First-principles data

PBE gives the (010) surface of W3Mo (Cmmm) (8.9 Å film) a DOS within ~0.2 eV of E$_{F}$ of 0.680 states/eV per atom. LDA gives Ge$_\text{As}$ in rhombohedral InGaAsSb (R3m) (1 out of 7) a DOS within ~0.4 eV of E$_{F}$ of 0.138 states/eV per atom. PBEsol gives Mo$_\text{Ta}$ in tetragonal Hf$_{3}$TaC$_{4}$ (P4/mmm) (1 out of 4) a DOS within ~0.4 eV of E$_{F}$ of 0.241 states/eV per atom. r2SCAN+SOC predicts that face-centered cubic thorium has a DOS within ~0.2 eV of E$_{F}$ of 1.145 states/eV per atom and an average electron speed at the Fermi level of 6.418 10⁵ m/s. MACE-MPA-0 (machine-learned potential) gives the (11$\bar{2}$0) facet of δ-tungsten mononitride (4.3 Å thick film) a surface energy of 2.29 J m⁻². PBE gives TiRuGe2O8 (Imm2) a volumetric mass density of 5.663 g/cm3, a mean nearest-neighbour distance of 1.921 Å, a lattice constant a of 6.405 Å, a b-axis lattice constant of 6.420 Å, a cell length c of 6.021 Å and a mean separation ⟨d⟩ between ruthenium and its 6 closest neighbors of 1.987 Å. PBE gives karrooite (magnesium dititanate) (Cmcm) a volume of 11.7 A^3/atom. Experiment gives it a volume of 11.37 Å³/atom (diffraction). PBE+D3(BJ) gives InBi2GaO6 (R3) (remark: doubtful: it includes the strain energy of another functional's geometry) an E$_{form}$ of -1.48 eV per atom. TPSS gives tetragonal CuZnS$_{2}$ (P$\bar{4}$m2) (remark: doubtful: it includes the strain energy of another functional's geometry) an E$_{form}$ of -0.37 eV per atom. r2SCAN+rVV10 gives Al$_\text{Sn}$ in tetragonal zirconium nickel tin (ZrNiSn) (I$\bar{4}$m2) ((001)-oriented, in-plane biaxial strain of -1%, 1 of 8 sites doped) (remark: doubtful: it includes the strain energy of another functional's geometry) a substitution energy of 1.04 eV. MACE-MPA-0 (machine-learned potential) gives neutral V$_\text{Si}$ (site 7 of 7) in monoclinic W$_{3}$MoGeSi$_{7}$ (Cm) (relative to the pure elements, supercell of 36 atoms) an E$_{f}$ of 2.03 eV. PBE gives rhombohedral Be$_{3}$ZnS$_{2}$Te$_{2}$ (R3m) an elastic modulus C$_{13}$ of 30.46 GPa, an elastic modulus C$_{33}$ of 140.2 GPa, an elastic modulus C$_{44}$ of 36.83 GPa, a Hill-averaged Poisson ratio of 0.240, an aggregate compressional wave velocity V$_{P}$ of 5.299 km s⁻¹ and a transverse sound velocity v$_{t}$ of the polycrystalline aggregate of 3.097 km s⁻¹. PET-OMAD-S (machine-learned potential) gives rhombohedral In$_{2}$SiS (R3m) a volume of 27.1 A^3/atom. PET-OMat-S (machine-learned potential) predicts that orthorhombic SiC$_{3}$ (Imm2) has a B$_{0}$ of 254 GPa. PBE gives neutral V$_\text{O}$ (6-fold site) in hexagonal KBa$_{3}$Ru$_{2}$O$_{9}$ (P6$_{3}$/mmc) (supercell size: 30 atoms) (remark: doubtful: the moment doesn't fit the electron count, so bands are partly filled on this k-mesh) a total spin magnetic moment of the cell of 8.665 μ_B and a largest atomic spin magnetic moment of 1.178 μ_B. PET-OMAD-S (machine-learned potential) gives the (11$\bar{2}$0) facet of rhombohedral ScTiCN (R3m) (6.2 Å thick film) a surface energy of 2.77 J m⁻². LDA gives the (0 0 1) facet of orthorhombic Co$_{4}$Cu (Immm) (6.1 Å thick film) a DOS within ~0.2 eV of E$_{F}$ of 1.000 states/eV per atom, a spin polarization near the Fermi level of -68.43 % and a largest atomic spin magnetic moment of 1.793 μ_B. PET-OMat-S+D3(BJ) (machine-learned potential) predicts that a 2D sheet of monoclinic InSb$_{3}$Se$_{3}$Te$_{3}$ (Pm) (1 monolayer) has an E$_{form}$ of -0.17 eV per atom. LDA predicts that the (010) surface of Si2N2O (Cmc21) (5.5 Å film) has a surface energy of 2.35 J m⁻². PBEsol predicts that rhombohedral ZrRuN$_{2}$ (R$\bar{3}$m) has a lattice constant a of 3.286 Å, a cell length c of 13.26 Å, a volumetric mass density of 8.849 g/cm3, a mean nearest-neighbour distance of 2.173 Å and a smallest interatomic separation of 2.148 Å. PBE+D3(BJ) gives a sheet of BiTeI (P3m1) (2 layers) (remark: doubtful) an electron affinity of 4.63 eV. PBEsol predicts that the (11$\bar{2}$0) facet of α-lithium aluminum oxide (R$\bar{3}$m) (4.2 Å thick film) has an ionisation energy of 5.26 eV. PBE predicts that a neutral Ru vacancy in RuFeS4 (P2/m) (under +1.5% of biaxial strain in the (010) plane (on the ordered crystal's own axes), 24-atom cell, from the pure elements) (remark: doubtful: it includes the strain energy of another functional's geometry) has an E$_{f}$ of 2.51 eV. r2SCAN predicts that the (001) surface of rock-salt YS (Fm-3m) (10.9 Å film) has a surface energy of 0.71 J m⁻².